{"compound": "Zn2WO4", "space_group": "No. 15", "method": "HSE06", "E_form [eV per atom]": -1.61}
{"compound": "ZnGaNO", "space_group": "Pca21", "method": "r2SCAN", "lowest optical phonon frequency at Γ (imaginary shown as negative) [cm^-1]": 109.7, "direction-averaged optical dielectric constant": 4.840, "direction-averaged n(0)": 2.200}
{"compound": "HfW2S2Se4", "space_group": "P3m1", "method": "r2SCAN+rVV10", "E_form [eV per atom]": -0.78}
{"compound": "Be5Ti", "space_group": "No. 191", "method": "r2SCAN", "volume [A^3/atom]": 9.4}
{"compound": "2H-tungsten(IV) selenide", "method": "r2SCAN+D3(BJ)", "E_form [eV per atom]": -0.62, "lab value": "formation enthalpy = -185.3 kJ/mol (298 K)"}
{"compound": "CuSc2AsS2", "space_group": "No. 119", "method": "r2SCAN+D3(BJ)+SOC", "me* [m₀]": 1.09}
{"compound": "arsenious oxide", "space_group": "No. 159", "system": "pressure: 2.5 GPa", "method": "HSE06", "theoretical smallest valence-to-conduction band gap at the same k-point [eV]": 3.932, "lab value": "As2O3 (monoclinic, P21/c) at ambient pressure: band gap = 4.0 eV"}
{"compound": "lithium platinate", "space_group": "No. 12", "method": "DD-RSH-CAM", "theoretical energy band gap [eV]": 4.97, "lab value": "band gap = 2.3 eV (UV-visible reflectance)"}
{"compound": "SrO4Br2", "space_group": "No. 68", "method": "rVV10", "volume [A^3/atom]": 17.3}
{"compound": "BN", "space_group": "P-6m2", "system": "-4.5% uniaxial strain along [1-100]", "method": "rev-vdW-DF2", "lowest optical phonon frequency at Γ (imaginary shown as negative) [cm^-1]": 41.49}
{"compound": "ordered MgS0.2Te0.8", "space_group": "No. 119", "method": "PBEsol", "lowest optical phonon frequency at Γ (imaginary shown as negative) [cm^-1]": 37.62, "direction-averaged optical dielectric constant": 5.466, "direction-averaged n(0)": 2.338, "refractive index difference ne − no": 0.017}
{"compound": "NbCd2", "space_group": "P6/mmm", "method": "MACE-MPA-0 (machine-learned potential)", "volume [A^3/atom]": 19.0}